crystal & symmetry & case & method & remark & result & measured \\
\hline
AlNO$_4$ & P6$_3$mc, hexagonal & - & HSE03 & - & theoretical smallest direct gap 6.088 eV & - \\
CuAlTi$_2$O$_6$ & R3, rhombohedral & ε$_{biax}$ = -0.75% in the (0001) plane & DFT (r2SCAN) & doubtful & static dielectric constant 25.3 & - \\
AuSbTe$_2$ & R3m, rhombohedral & ε$_{biax}$ = -3% in the (11-20) plane & DFT (PBE) & - & volume 27.1 Å³/atom & - \\
GaAl$_2$N$_3$ & C222, orthorhombic & ε$_{biax}$ = +1% in the (100) plane & DFT (PBEsol) & doubtful & electron effective mass 0.28 m_e & - \\
CoPdFe & P-3m1 & - & DFT (PBEsol) & - & density of states within about 0.2 eV of the Fermi level 0.933 states/eV per atom; spin polarisation near the Fermi level -64.36 %; largest spin moment on one atom 2.828 μB & - \\
SnGe$_3$Se$_2$S$_2$ & Pm, monoclinic & ε$_{biax}$ = -1.5% in the (001) plane & PW91 & - & hole mass (harmonic mean over directions) 0.348 m_e & - \\
SnGeO$_4$ & Cmmm, orthorhombic & - & DFT (PBE) & - & lattice constant a 6.527 Å; lattice constant b 6.645 Å; lattice constant c 3.087 Å; density 6.334 g/cm³; mean distance to the nearest neighbour 1.952 Å; shortest distance from Ge to its first shell of neighbours 1.909 Å & - \\
cubic BaZrO$_3$ & - & -2.4% [001] uniaxial strain & DFT (PBEsol) & - & volume 14.5 Å³/atom & unstrained BaZrO3 (Pm-3m): volume = 14.73 Å³/atom (diffraction) \\